Computed values

BiInSe₂ (101̄0) surface (R3̄m, No. 166), 6.1 Å thick film by HSE => theoretical smallest direct gap 1.064 eV
Rh₃Se₈ (R3̄, No. 148), Ga_{Rh} defect, 1 out of 9 by rev-vdW-DF2 => density of states within about 0.4 eV of the Fermi level 0.358 states/eV per atom
Sn₂Ni₅Pt (I4/mmm, No. 139), Ge_{Sn} defect, 1 out of 8 by r²SCAN => lattice constant a 5.339 Å, lattice constant c 7.358 Å, mean distance from the doped site to its 12 nearest neighbours 2.592 Å, change in volume per atom -1.322 %
rhombohedral bismuth triselenide (R3̄m, No. 166), Cl_{Se} defect (6-fold site), 1 out of 21 by HSE06+D3(BJ) => theoretical widest gap near the Fermi level 0.478 eV, theoretical gap between filled and empty levels 0.000 eV; vs measured: undoped Bi2Se3 (quintuple-layer structure, R-3m): band gap = 0.3 eV (ARPES)
VCs₂Cl₄Br₂ (I4/mmm, No. 139) by r2SCAN+D3(BJ) (remark: doubtful: the run may have ended in a false, metastable or unconverged electronic or spin state) => density of states within about 0.4 eV of the Fermi level 0.333 states/eV per atom, spin polarisation near the Fermi level 98.67 %, largest spin moment on one atom 1.080 μB
Sn₃GeSe₄ (Cmc2₁, No. 36) by r2SCAN+rVV10 => formation energy -0.40 eV per atom
Cd5Hg3S4Se4 (R3m), neutral Se interstitial, 48-atom cell, from the pure elements by GGA-PBEsol => formation energy 1.23 eV
Nb₈AsP₇ (Amm2, No. 38) by HSE => density of states within about 0.4 eV of the Fermi level 0.152 states/eV per atom
SbVS4 (C2/m), sheet, 2 layers by r2SCAN+D3(BJ) => work function 6.19 eV
Sn₄Ag₂Ni₃Pd₃ (P2/m, No. 10), neutral V_{Sn} defect (site 2 of 2), 24 atoms per supercell by r2SCAN+rVV10 => density of states within about 0.4 eV of the Fermi level 0.485 states/eV per atom
NiAs-type TiSe (P63/mmc), Mo substituting for Ti, 1 in 18 by HISS (remark: doubtful: the k-mesh, or the interpolation on it, may be too coarse) => density of states within about 0.4 eV of the Fermi level 0.410 states/eV per atom
PbCoIrO₆ (P312, No. 149), neutral Oᵢ defect, 27 atoms per supercell by LDA => density of states within about 0.4 eV of the Fermi level 0.705 states/eV per atom, spin polarisation near the Fermi level -0.77 %, largest spin moment on one atom 0.099 μB